[PBE] Mn4NaO8 (space group R-3m) (remark: doubtful): density of states within about 0.4 eV of the Fermi level = 0.303 states/eV per atom, spin polarisation near the Fermi level = -99.14 %
[PET-MAD-S 1.6 (machine-learned potential)] BN4Sc3 (space group I4/mmm): bulk modulus = 191 GPa
[vdW-DF-cx] TiSiO4 (space group Pmma) (remark: doubtful): electron effective mass = 1.30 electron masses
[r2SCAN+D3(BJ)] Se3Te5W4 (space group Pm): density = 9.267 g/cm³, mean distance to the nearest neighbour = 2.662 Å, lattice constant a = 6.065 Å, lattice constant b = 3.422 Å, lattice constant c = 13.90 Å, β of the conventional cell = 90.17 °
[LDA] AlIn3As4 (space group P-43m): volume = 26.1 Å³ per atom
[GW (G0W0@LDA)] SnSiO4 (space group Cmmm), +1% uniaxial strain along [100], other dimensions held: theoretical smallest direct gap = 3.671 eV
[PBE+U] AlGd2Mg2 (space group Fdd2): lattice constant a = 10.74 Å, lattice constant b = 15.46 Å, lattice constant c = 6.355 Å
[PBEsol] Cu: bulk modulus = 165 GPa; vs experimental value: bulk modulus = 140 GPa (293 K, soft)
[PET-OMat-S (machine-learned potential)] TaWO4 (space group I41md) (remark: doubtful: it relaxed to a cell whose proportions differ from the given one's by over 8%): volume = 12.6 Å³ per atom
[vdW-DF-cx] In3Ga2AsSb4 (space group R3m) (remark: doubtful): density of states within about 0.2 eV of the Fermi level = 0.069 states/eV per atom
[r2SCAN] AuCoSn8 (space group C222): density of states within about 0.2 eV of the Fermi level = 0.356 states/eV per atom
[Tersoff (force field)] GaN, [0001] axis strained uniaxially by -1%: energy relative to the unstrained cell = 1.148 meV/atom, uniaxial stress, positive in tension = -3.212 GPa
[PBE] B4MnV (space group Pmmm), biaxially strained by -1.2% in the (100) plane: longest distance from Mn to its first shell of neighbours = 2.277 Å, strain normal to the (100) plane = 0.466 %
[rigid-ion Morse (force field)] MgO2Zn (space group R-3m), biaxially strained by +0.75% in the (0001) plane: volume = 9.4 Å³ per atom
[PBE] AgLiMn2O4 (space group P2/m), constrained to the LiAgNi2O4 lattice: mean distance to the nearest neighbour = 2.000 Å, mean distance from the Mn site to its 6 nearest neighbours = 2.028 Å
[r2SCAN] In4SSe3 (space group Pm-3m) (remark: without LO-TO splitting): highest zone-center phonon = 152 cm⁻¹
[PET-OMat-S (machine-learned potential)] RuB2-type B2Os: volume = 9.3 Å³ per atom; vs experimental value: volume = 9.18 Å³/atom (diffraction)
[PET-OMat-S (machine-learned potential)] CoLuRh (space group Imma): bulk modulus = 132 GPa
[PBEsol] rock salt ClCs (space group Fm-3m), biaxially strained by -2% in the (001) plane: density = 3.523 g/cm³, mean distance to the nearest neighbour = 3.381 Å, shortest distance from Cs to its first shell of neighbours = 3.381 Å, longest distance from Cs to its first shell of neighbours = 3.471 Å, strain normal to the (001) plane = 0.602 %; vs experimental value: unstrained ClCs (halite type, Fm-3m): density = 3.23 g/cm³ (high-temperature phase)
[PBE+D3(BJ)] δ-GaSe (space group P63mc), +3% biaxial strain in the (0001) plane: volume = 25.6 Å³ per atom; vs experimental value: unstrained GaSe (P63mc): volume = 24.41 Å³/atom (diffraction)
[rVV10] Bi3GeS7Sb (space group P3m1): formation energy = -0.45 eV per atom
[PBEsol] H2Na2OTe (space group Pm), [010] axis strained uniaxially by -3%: longest distance from Na to its first shell of neighbours = 2.649 Å, mean transverse strain = 0.704 %
[PBE] CoTi (space group Pm-3m): volume = 13.3 Å³ per atom
[r2SCAN] NbO10TaV2 (space group Pm): volume = 13.0 Å³ per atom
[LAK] Si9Sn (space group I-4m2), [001] axis strained uniaxially by +1%: energy relative to the unstrained cell = 0.845 meV/atom, uniaxial stress, positive in tension = 1.310 GPa
[GFN1-xTB (tight binding)] 4H-Ge (space group P63/mmc), biaxially strained by +0.75% in the (10-10) plane: theoretical band gap = 0.00 eV
[PET-OMAD-S (machine-learned potential)] N2SnZn (space group P-6m2): formation energy = 0.15 eV per atom
[PW91] MgCdZn2Se4 (space group Cm): electron effective mass = 0.11 electron masses
[r2SCAN+D3(BJ)] NbSe2Te2Y (space group P-6m2), at 2 gigapascals: change in volume = -4.576 %
[PBEsol] CoNi4Si10 (space group Immm), biaxially strained by -1.2% in the (001) plane: longest distance from Si to its first shell of neighbours = 2.344 Å, strain normal to the (001) plane = 0.964 %
[PBEsol] Al2As3In4N3 (space group Pmm2): volume = 19.1 Å³ per atom
[PBEsol] F8HgMg3 (space group C2/m) (remark: doubtful): hole mass (harmonic mean over directions) = 7.046 m_e